DFT results

[r2SCAN-L] Zr₄PtCu (I422): V/N = 19.8 Å3/atom
[HSE] ordered Mg₀.₅Hg₀.₅Te (P4̄m2): V/N = 34.5 Å3/atom
[HSE] ScAuAg (I4mm), +1% uniaxial strain along [110]: V/N = 18.7 Å3/atom
[r²SCAN] delafossite AgAlO₂ (R3̄m), (0001)-plane biaxial strain: -1.6%: V/N = 10.7 Å3/atom; vs experimental value: unstrained AgAlO2 (P63/mmc): volume 11.09 Å³/atom (diffraction)
[SOGGA] CaRhNiPb₂ (I4̄m2): V/N = 21.5 Å3/atom
[PET-MAD-S 1.6 (machine-learned potential)] Cu₂HgSnTe₄ (I4̄2m), (001)-plane biaxial strain: +2.25%: V/N = 30.8 Å3/atom
[WC] cubic CdSe (F4̄3m): V/N = 28.4 Å3/atom; vs experimental value: CdSe (P63mc): volume 28.05 Å³/atom (diffraction)
[GGA-PBEsol] Y₂CN₂O₂ (P3̄m1), (0001)-plane biaxial strain: -3%: V/N = 13.1 Å3/atom
[HSE03] TiAg3 (P63/mmc), -2% biaxial strain in the (0001) plane (remark: doubtful): V/N = 17.3 Å3/atom
[GGA-PBEsol] In₂Ga₃BAs₆ (Pmm2): V/N = 22.7 Å3/atom
[DFT-LDA] Li₄NCl (R3̄m), (0001)-plane biaxial strain: -0.5%: V/N = 11.8 Å3/atom
[r²SCAN] Al₂CO (P4̄m2): V/N = 11.1 Å3/atom
[r²SCAN] ordered YSc₀.₅In₀.₅N₂ (P4mm): V/N = 13.5 Å3/atom
[HSE] BaAu₂Ni (R3̄m): V/N = 24.4 Å3/atom
[EAM (force field)] AgPtCu (P4/nmm) (remark: doubtful: it relaxed to a cell whose proportions differ from the given one's by over 8%): V/N = 14.2 Å3/atom
[GGA-PBEsol] Ca₄BiTe₂Br (I4/mmm), at 0.5 GPa: V/N = 30.6 Å3/atom